Compound, Symmetry, Case, Theory, Remark, Result, expt.
ZrCu2SiGe, Cmcm, -, LDA, -, mean density of states in a window of roughly ±0.4 eV centred on E_F 0.270 states/eV per atom; mixing energy relative to ZrCu₂Si₂ and ZrCu₂Ge₂ in the I4/mmm structure 5.669 meV/atom, -
ScZrTe, P4/nmm, -, mBEEF, -, ΔH_f -0.82 eV atom⁻¹, -
nickel(II) oxide (NiO), #156, -, r2SCAN, without LO-TO splitting, highest Γ-point phonon frequency 556 cm⁻¹, "NiO (R-3m): highest zone-centre phonon 398.6 cm⁻¹ (295 K, infrared reflectivity)"
Ba1 Bi2 Sr2, #164, -, mTASK, -, directional harmonic mean hole mass ⟨1/m_h*⟩⁻¹ 0.749 mₑ, -
Bi2 Ca1 Cu4, #166, -, PBEsol, -, ΔH_f -0.08 eV atom⁻¹, -
Al5 Nb1 Rh4, #123, -, SCAN, -, average volume per atom 13.7 Å3/atom, -
Al1 Hf1 Ir1 Sr1, #216, -, PBEsol, doubtful, mean electronic dielectric constant ε_∞ 26.34; static refractive index n(0) averaged over directions 5.133, -
Cs1 Ga1 Se2, #15, at 0.5 GPa, MACE-MPA-0 (machine-learned potential), -, average volume per atom 35.3 Å3/atom, -
Os3 Ru1 Se8, #148, -, r2SCAN, -, average volume per atom 17.8 Å3/atom, -
Ag1 Cs1 F4 Rb2, #44, -, vdW-DF3-opt2, doubtful: the cell and its end members may not have kept one structure, mixing energy relative to Cs₃AgF₄ and Rb₃AgF₄ in the Immm structure 12.19 meV/atom, -
CaMg6In2, P4/mmm, -, PET-OMat-S (machine-learned potential), -, average volume per atom 25.3 Å3/atom, -
Ca2 Mg1 O3, #164, -, rSCAN, -, electron effective mass 0.69 mₑ, -